Compound & Space group & Case & expt. & Theory & Result \\
\hline
monoclinic AgAs$_{4}$CuNa$_{10}$ & P2/m, no. 10 & - & - & GGA-PBEsol & mean atomic volume 22.9 Å³/atom \\
CaYO4 & Cm & (010) surface, 7.5 Å film & - & HSE & theoretical minimum direct energy gap 0.386 eV \\
monoclinic LaLuO$_{12}$W$_{3}$ & Cc, no. 9 & - & - & r²SCAN & E$_{onset}$ (α = 10 μm⁻¹) 4.440 eV; R at 589 nm 13.81 %; 589 nm refractive index 2.183; extinction coefficient at 589 nm 0.000; 193 nm refractive index 2.087; extinction coefficient at 193 nm 1.050 \\
ε-FeSi & - & - & smallest direct gap = 0.08 eV (single crystal, 4.2 K, infrared reflectivity and THz spectroscopy) & HSE & theoretical minimum direct energy gap 1.529 eV \\